Simulation summary

1. orthorhombic ScSeAt in Pmmn: HSE06 calculated band gap 2.0 eV
2. monoclinic Sn2AuGeTe4 in P2/m: r2SCAN+rVV10 mean atoms-in-molecules (AIM) basin volume for Au 23.9 Å3, mean atoms-in-molecules (AIM) basin volume for Sn 24.3 Å3, mean atoms-in-molecules (AIM) basin volume for Ge 20.0 Å3, mean atoms-in-molecules (AIM) basin volume for Te 32.1 Å3
3. rhombohedral Zn15Mg2Y2 in R-3m: r2SCAN volume per atom 16 Å3/atom
4. triclinic C18H16S2 in P-1: r2SCAN+rVV10 shifted to the HSE06 gap n(0) 2.07, optical dielectric constant 4.29, real refractive index (589 nm) 2.35, zero-frequency electronic birefringence Δn(0) 0.758, birefringence at 589 nm 1.256, optical absorption edge at 1 μm⁻¹ (direct transitions only) 2.43 eV
5. orthorhombic Cr2ScYB8 in Pmc2_1: r2SCAN logarithmic volume derivative of the magnetic moment 2.27, bulk modulus of elasticity 207 GPa
6. hexagonal Zn4NaSb3 in P6_3/mmc: HSE06 calculated SOC-corrected band gap 0.05 eV
7. cubic Cu2Ni6N in Fm-3m: r2SCAN (remark: metallic, and in good metals electrons carry most of the heat) K/G 3.02, longitudinal acoustic velocity 5.92 km/s, v_t 2.83 km/s, average sound velocity 3.19 km/s, Debye temperature T_D 437 K, minimal lattice thermal conductivity (k_min) 1.4 W/m·K
8. hexagonal CoLa in P6_3/mmc: r2SCAN 11 component of the elastic stiffness tensor in Voigt notation 92.6 GPa, 12 component of the elastic stiffness tensor in Voigt notation 52.2 GPa, 13 component of the elastic stiffness tensor in Voigt notation 23.0 GPa, 33 component of the elastic stiffness tensor in Voigt notation 142 GPa, 44 component of the elastic stiffness tensor in Voigt notation 15.9 GPa
9. monoclinic ordered W0.5Mo0.5 in Cm: r2SCAN 11 component of the elastic stiffness tensor in Voigt notation 509 GPa, 12 component of the elastic stiffness tensor in Voigt notation 183 GPa, 13 component of the elastic stiffness tensor in Voigt notation 199 GPa, 22 component of the elastic stiffness tensor in Voigt notation 525 GPa, 23 component of the elastic stiffness tensor in Voigt notation 181 GPa, 33 component of the elastic stiffness tensor in Voigt notation 510 GPa
10. trigonal BiPO4: r2SCAN shear elastic modulus 42.2 GPa, elastic modulus 104 GPa, Poisson's coefficient ν 0.23, density ρ 5.51 g/cc, bulk modulus of elasticity 62.9 GPa, universal elastic anisotropy index 0.52; vs experimental value: density = 5.534 g/cm³ (ximengite, X-ray); BiPO4 (monazite-type monoclinic (phase II), P21/c): bulk modulus = 101 GPa (300 K, high-pressure powder XRD)
11. cubic Cr2AgTe4 in Fd-3m: r2SCAN+rVV10 CIE 1976 lightness 64, a* -1, b* value -3, chroma in the CIE L*a*b* colour space 3
12. tetragonal GaPd3La2As4 in P-4m2: r2SCAN interband ε_2 at 3 eV 13, interband ε_2 at 5 eV 8.2